First-principles data

Crystal & Symmetry & Theory & Bulk modulus K [GPa] & experimental value \\
\hline
perovskite calcium titanate & No. 62 & r2SCAN & 191 & bulk modulus 175 GPa (ultrasonic interferometry) \\
BO₄ScSr & No. 62 & r2SCAN & 121 & - \\